Simulation summary

* TiZrTa2Ge2 (space group I4mm): r²SCAN-L volume 18.0 Å³/atom
* Sn2Si3 (space group C2/m): SevenNet-0 (machine-learned potential) volume 25.9 Å³/atom
* PbGe3Sn2S2Se4 (space group Amm2): rev-vdW-DF2 volume 24.9 Å³/atom
* V3Zn6Al2Ga (space group C2/m), at 4 GPa: HISS volume 13.3 Å³/atom
* SnSi2 (space group Imma), (001) in-plane biaxial strain of -2.25%: r2SCAN volume 23.7 Å³/atom
* InN (space group F-43m), (001) in-plane biaxial strain of -0.8%: AM05 volume 15.9 Å³/atom; vs experiment: unstrained InN (P63mc): volume = 15.39 Å³/atom (diffraction)
* Ba3SiO (space group Imma): MACE-MPA-0 (machine-learned potential) volume 31.2 Å³/atom
* Ba2La2Ag2SeS5 (space group Cm): PBEsol volume 25.9 Å³/atom
* RaBi2O6 (space group P-31m): PET-MAD-S 1.6 (machine-learned potential) volume 17.8 Å³/atom
* BeGeP2 (space group I-42d): LDA volume 17.0 Å³/atom
* Cs2TaOI4Br (space group I4mm): r²SCAN+D3(BJ)-ATM volume 40.2 Å³/atom
* Mg2AuCu (space group P4/mmm): r²SCAN+rVV10 volume 16.2 Å³/atom
* smithsonite (ZnCO3) (space group R-3c), at 3 GPa: r2SCAN volume 9.1 Å³/atom; vs experiment: ZnCO3 (R-3c) at ambient pressure: volume = 9.39 Å³/atom (diffraction)
* SrBi2O4 (space group R-3m): r²SCAN+D3(BJ) volume 19.2 Å³/atom
* CsBrF2 (space group Pnnm): r2SCAN volume 27.8 Å³/atom
* GeSnSe2 (space group C2/m): rev-vdW-DF2 volume 25.9 Å³/atom
* In3GaSeS3 (space group Pm), (001) in-plane biaxial strain of -3%: PET-OMat-S (machine-learned potential) volume 25.9 Å³/atom
* Y3PdAg2 (space group P4/mmm), at 0.5 GPa: rev-vdW-DF2 volume 22.5 Å³/atom
* MgLa2Hg3 (space group P4/mmm): HSE06 (remark: doubtful: it relaxed to a cell whose proportions differ from the given one's by over 8%) volume 27.0 Å³/atom
* tetragonal CaWO4, under uniaxial strain of -1.5% in the [001] direction: SevenNet-l3i5 (machine-learned potential) volume 13.5 Å³/atom; vs experiment: unstrained CaWO4 (I41/a): volume = 13.03 Å³/atom (diffraction)
* Cs3KH3Br (space group Pmmm): PET-MAD-S 1.6 (machine-learned potential) volume 36.1 Å³/atom
* Sr5Ga (space group P4/mmm): AM05 volume 44.3 Å³/atom
* Ca2MgNAs (space group P4/mmm): PBEsol volume 18.8 Å³/atom
* CsRbInGaO4 (space group I-4), at 3 GPa: PET-MAD-S 1.6 (machine-learned potential) volume 17.8 Å³/atom
* CsScS2 (space group P63/mmc), -3% uniaxial strain along [1-100]: HISS volume 25.2 Å³/atom
* Y2In2BN5 (space group R-3m): r²SCAN+rVV10 volume 11.9 Å³/atom
* Ni2Co3Pd (space group P-6m2): PET-OMat-S (machine-learned potential) volume 11.7 Å³/atom
* Cs2RbTlF4 (space group P2/m): r2SCAN volume 24.4 Å³/atom
* Rb2SCl6 (space group Fm-3m), under uniaxial strain of -0.5% in the [111] direction: PBEsol volume 26.3 Å³/atom
* Mg3Hf4Zr2 (space group P-1), P = 2 GPa: HSE06 volume 22.5 Å³/atom
* Lu2Tl2SSe3 (space group P3m1): r2SCAN volume 27.2 Å³/atom
* CsKAgSb (space group P21/m): r2SCAN volume 38.0 Å³/atom